CsCl-type iron rhodium | SCAN | V/N: 13 Å³ per atom [measured: volume 13.41 Å³/atom (diffraction)]
GaIn2P2As (I-4m2) | GFN1-xTB (tight binding) | V/N: 25 Å³ per atom
AgNi2Ge (Fm-3m) | PBEsol | V/N: 13 Å³ per atom
PbHF (F-43m) | LAK | V/N: 17 Å³ per atom
CrNbO4 (chromium orthoniobate) (Cmmm), under uniaxial strain of +2.25% in the [010] direction | MACE-MPA-0 (machine-learned potential) | V/N: 12 Å³ per atom
Cu2CN2 (I4/mmm) | vdW-DF-cx | V/N: 12 Å³ per atom
cubic ZrO2 (Fm-3m), at 6 GPa | PBE | V/N: 11 Å³ per atom [measured: ZrO2 (Fm-3m) at ambient pressure: volume 10.99 Å³/atom (diffraction)]
HfTiVN3 (P-3m1), P-3m1 order with 33% unlike pairs | r2SCAN | V/N: 10 Å³ per atom
B20 nickel monosilicide, biaxial ε_∥ = -1%, (001) plane | LDA | V/N: 11 Å³ per atom [measured: unstrained NiSi (Pnma): volume 12.10 Å³/atom (diffraction)]
Ti2PtAg (P4/mmm) | PET-OMat-S (machine-learned potential) | V/N: 16 Å³ per atom
face-centered cubic gold | r2SCAN | V/N: 18 Å³ per atom [measured: volume 16.96 Å³/atom (diffraction)]
cooperite (platinous sulfide), biaxial ε_∥ = -0.75%, (001) plane | PBEsol | V/N: 18 Å³ per atom [measured: unstrained PtS (P42/mmc): volume 18.36 Å³/atom (diffraction)]
Li2CuAs (Fm-3m) | vdW-DF-cx | V/N: 14 Å³ per atom
Sn2PbSrO6 (P4/mmm) | PBEsol | V/N: 13 Å³ per atom
Ni2LaP2 (I4/mmm), under uniaxial strain of -2% in the [110] direction | PET-MAD-S 1.6 (machine-learned potential) (remark: doubtful: it relaxed to a cell whose proportions differ from the given one's by over 8%) | V/N: 16 Å³ per atom [measured: unstrained Ni2LaP2 (I4/mmm): volume 15.47 Å³/atom (diffraction)]
LiVO2 (I41/amd), -1.2% uniaxial strain along [110] | MACE-MPA-0 (machine-learned potential) (remark: doubtful) | V/N: 10 Å³ per atom
Hg2SeTe (P3m1) | PBEsol | V/N: 32 Å³ per atom
PdK2C2 (P-3m1), under uniaxial strain of +2.4% in the [0001] direction | PET-MAD-S 1.6 (machine-learned potential) | V/N: 24 Å³ per atom
Sn2AuPt (P-3m1) | r2SCAN | V/N: 21 Å³ per atom
ZnSO4 (zinc(II) sulfate) (F-43m) | SevenNet-l3i5 (machine-learned potential) | V/N: 20 Å³ per atom [measured: ZnSO4 (Pnma): volume 11.55 Å³/atom (diffraction)]
PtTiSe4 (P2/m) | PBE+D3(BJ) | V/N: 21 Å³ per atom
Al8BSi5 (R-3m) | PBEsol | V/N: 20 Å³ per atom
ZrTiS4 (P21212) | r2SCAN+rVV10 | V/N: 21 Å³ per atom
MnCrSb2 (Pnnm) | PBEsol | V/N: 19 Å³ per atom